HSE06 run on ZnAu2LaSi [I-4m2, No. 119], in the unit cell of LaAu2ZnAl finished: density of states within about 0.2 eV of the Fermi level = 0.364 states/eV per atom
rSCAN run on Ga4N3Sb [P3m1, No. 156] finished: density of states within about 0.2 eV of the Fermi level = 0.113 states/eV per atom
OFR2 run on MoTa3 [Cmcm, No. 63] finished: density of states within about 0.2 eV of the Fermi level = 1.032 states/eV per atom
BLYP run on body-centered cubic niobium finished: density of states within about 0.2 eV of the Fermi level = 1.691 states/eV per atom, mean Fermi velocity = 5.132 10⁵ m/s, Drude plasma energy (mean over directions) = 8.889 eV, resistivity times mean free path, ρλ (mean over directions) = 3.988 10⁻¹⁶ Ω m²; vs experimental value: plasma energy = 7.21 eV (from infrared Drude fit, optical), product of resistivity and mean free path = 3.72 10⁻¹⁶ Ω m² (the material constant of Mayadas et al.)
LDA run on Sn2Mn2Ca [I4/mmm, No. 139], in the unit cell of BaMn2Sn2 finished: density of states within about 0.2 eV of the Fermi level = 0.516 states/eV per atom, largest spin moment on one atom = 3.314 μB
GGA-PBEsol run on PtInHf4N2 [P-6m2, No. 187] finished: density of states within about 0.2 eV of the Fermi level = 0.497 states/eV per atom, shear modulus (Hill average) = 88.43 GPa, Young's modulus (Hill average) = 227.8 GPa, elastic constant C11 = 278.0 GPa, elastic constant C12 = 109.7 GPa, elastic constant C13 = 133.6 GPa
GGA-PBEsol run on InAu2Cu [P4/mmm, No. 123], in the unit cell of PdAu2In finished: density of states within about 0.2 eV of the Fermi level = 0.308 states/eV per atom, mean Fermi velocity = 11.39 10⁵ m/s
AM05+SOC run on YRh2B2C [I4/mmm] finished: density of states within about 0.2 eV of the Fermi level = 0.349 states/eV per atom
WC run on Ru2Ti [Cmmm, No. 65] finished: density of states within about 0.2 eV of the Fermi level = 1.164 states/eV per atom
HISS+SOC run on AlAu2Mg [P63/mmc, No. 194] finished: density of states within about 0.2 eV of the Fermi level = 0.182 states/eV per atom
GGA-PBEsol run on MoNbVP3 [R3, No. 146], (0001) plane strained biaxially by -1.6% finished: density of states within about 0.2 eV of the Fermi level = 0.487 states/eV per atom, energy relative to the unstrained cell = 6.523 meV/atom, mean in-plane stress, positive in tension = -4.672 GPa
vdW-DF3-opt1 run on B8 aluminum arsenide finished: density of states within about 0.2 eV of the Fermi level = 0.212 states/eV per atom, mean Fermi velocity = 6.111 10⁵ m/s
HISS run on InLi2Pt [P4/mmm, No. 123] finished: density of states within about 0.2 eV of the Fermi level = 0.304 states/eV per atom, mean Fermi velocity = 9.183 10⁵ m/s
r²SCAN run on RhIrNiW [I-4m2, No. 119] finished: density of states within about 0.2 eV of the Fermi level = 0.855 states/eV per atom, mean Fermi velocity = 3.407 10⁵ m/s
PBEsol+SOC run on CoBa3O6 [C2/m, No. 12], in the unit cell of Ba3IrO6 finished: density of states within about 0.2 eV of the Fermi level = 0.700 states/eV per atom, largest spin moment on one atom = 1.502 μB, largest orbital moment on one atom, in size = 0.038 μB
AM05 run on VMoC [Cmmm, No. 65] finished: density of states within about 0.2 eV of the Fermi level = 0.732 states/eV per atom